HSE06 run on orthorhombic Ga2Se3 (space group Imm2) finished: calculated lowest direct bandgap = 1.71 eV, calculated SOC-corrected band gap = 1.59 eV; vs experimental value: Ga2Se3 (phase not stated): band gap 1.9 eV; Ga2Se3 (α, sphalerite, F-43m): smallest direct gap 2.1 eV
r2SCAN run on calcite-type gallium borate finished: calculated lowest direct bandgap = 5.03 eV
HSE06 run on KGd(CO3)2 (space group Pmc21) finished: calculated lowest direct bandgap = 5.61 eV
HSE06 run on Ca10O26P6 (space group P1) finished: calculated lowest direct bandgap = 4.87 eV
PBE0 run on VTaBa2O6 (space group I4/mmm) finished: calculated lowest direct bandgap = 2.82 eV, density ρ = 7.57 g cm⁻³, signed distance to the hull of all other phases (positive above) = -24 meV/atom
HSE06 run on AlCu2LaS4 (space group P3_121) finished: calculated lowest direct bandgap = 2.08 eV, calculated SOC-corrected band gap = 2.03 eV
HSE06 run on CdMgBi2CaI2Br10 (space group C2) finished: calculated lowest direct bandgap = 3.67 eV
HSE06 run on ordered CuGaAl2Te0.5S4.5 (space group P1) finished: calculated lowest direct bandgap = 2.94 eV, calculated SOC-corrected band gap = 2.93 eV
HSE06 run on ordered Sr0.75Ca0.25Se (space group Cmmm) finished: calculated lowest direct bandgap = 3.02 eV, calculated SOC-corrected band gap = 2.88 eV
HSE06 run on GdNaCs2H2F4 (space group P-3m1) finished: calculated lowest direct bandgap = 3.87 eV, calculated SOC-corrected band gap = 3.86 eV, density ρ = 4.41 g cm⁻³, signed distance to the hull of all other phases (positive above) = 41 meV/atom
HSE06 run on TaSb3O8 (space group Pc) finished: calculated lowest direct bandgap = 3.85 eV
HSE06 run on Cs3Cu6Ti2ReTe4Se8 (space group P1) finished: calculated lowest direct bandgap = 0.56 eV, calculated SOC-corrected band gap = 0.52 eV
HSEsol run on cadmium germanium nitride (CdGeN2) (space group I-42d) finished: calculated lowest direct bandgap = 2.12 eV, density ρ = 6.97 g cm⁻³, signed distance to the hull of all other phases (positive above) = 40 meV/atom
HSE06 run on AlScBeO4 (space group Pnma) finished: calculated lowest direct bandgap = 5.44 eV
HSE06 run on BiB7O12 (space group P1) finished: calculated lowest direct bandgap = 6.45 eV
HSE06 run on Y2Te2S (space group R-3m) finished: calculated lowest direct bandgap = 1.53 eV, calculated SOC-corrected band gap = 0.63 eV
r2SCAN run on Cs2Zn3Te2S2 (space group Ima2) finished: calculated lowest direct bandgap = 2.66 eV
HSE06 run on bismuth oxide (Bi2O3) (space group P-43n) finished: calculated lowest direct bandgap = 1.75 eV; vs experimental value: Bi2O3 (β, tetragonal, P-421c): band gap 2.58 eV
HSE06 run on K2Cu2TiS4 (space group P42/mcm) finished: calculated lowest direct bandgap = 2.84 eV; vs experimental value: band gap 2.04 eV (optical absorption)
r2SCAN run on Al2ZnSiN4 (space group Pmn2_1) finished: calculated lowest direct bandgap = 4.45 eV
r²SCAN0 run on B2 magnesium oxide finished: calculated lowest direct bandgap = 6.96 eV, density ρ = 3.80 g cm⁻³, signed distance to the hull of all other phases (positive above) = 836 meV/atom; vs experimental value: MgO (rock salt, Fm-3m): band gap 7.7 eV, density 3.584 g/cm³ (298 K, X-ray density)
HSE06 run on NiGa2O4 (space group P4122) finished: calculated lowest direct bandgap = 3.34 eV; vs experimental value: NiGa2O4 (alloy, Fd-3m): band gap 3.8 eV (film, spectroscopic ellipsometry)
HSE06 run on Zn3O2F2 (space group I4_1md), no spin finished: calculated lowest direct bandgap = 3.27 eV, density ρ = 5.28 g cm⁻³
HSE06 run on marcasite-type sodium superoxide finished: calculated lowest direct bandgap = 2.66 eV